Computed values

PET-OMat-S (machine-learned potential) predicts that LaPb2TaO6 (Pmm2) (remark: without LO-TO splitting) has a top optical phonon of 816 cm⁻¹. GGA-PBEsol gives ZnTe (F-43m) (+1.5% biaxial strain in the (110) plane) (remark: without LO-TO splitting) a top optical phonon of 177 cm⁻¹. When unstrained ZnTe (zinc blende, F-43m) is measured, the highest zone-centre phonon is 177 cm⁻¹ (single crystal, 300 K, off-resonance Raman). rigid-ion Morse (force field) predicts that rock-salt zinc monoxide (+2% uniaxial strain along [110], other dimensions held) (remark: without LO-TO splitting) has a top optical phonon of 333 cm⁻¹. When unstrained ZnO (P63mc) is measured, the highest zone-centre phonon is 551.7 cm⁻¹ (single crystal, 10 K, inelastic neutron scattering). PET-OMAD-S (machine-learned potential) gives ScBN2 (P3m1) (remark: without LO-TO splitting) a top optical phonon of 1044 cm⁻¹. GGA-PBEsol gives β-silver bismuth diselenide (+1.2% uniaxial strain along [11-20]) (remark: without LO-TO splitting) a top optical phonon of 155 cm⁻¹. PET-OMat-S (machine-learned potential) predicts that Sn2PbSi (R3m) (remark: without LO-TO splitting) has a top optical phonon of 295 cm⁻¹. revPBE+D3(BJ) gives GeSiO4 (Cmmm) (remark: without LO-TO splitting) a top optical phonon of 882 cm⁻¹. PET-OMat-S+D3(BJ) (machine-learned potential) predicts that CuPt-ordered InGaP2 (R3m) (-3.6% biaxial strain in the (10-10) plane, other dimensions held) (remark: without LO-TO splitting) has a top optical phonon of 394 cm⁻¹. In the lab, unstrained InGaP2 (alloy, F-43m) shows a highest zone-centre phonon of 372 cm⁻¹ (infrared transmission). GGA-PBEsol gives CsCNS (Pnma) (+3.6% shear strain between [010] and [001]) (remark: without LO-TO splitting) a top optical phonon of 2068 cm⁻¹. GGA-PBE predicts that beta-GaAlO3 (remark: without LO-TO splitting) has a top optical phonon of 763 cm⁻¹. GGA-PBEsol gives titanium orthosilicate (TiSiO4) (P2) (+1.5% uniaxial strain along [001]) (remark: without LO-TO splitting) a top optical phonon of 1120 cm⁻¹. Tersoff (force field) predicts that SiGe (Pmna) (+4.5% shear strain between [100] and [010]) (remark: without LO-TO splitting) has a top optical phonon of 518 cm⁻¹. Experiment gives Si0.5Ge0.5 (diamond-type random alloy, Fd-3m) a highest zone-centre phonon of 490 cm⁻¹ (film, 300 K, Raman scattering).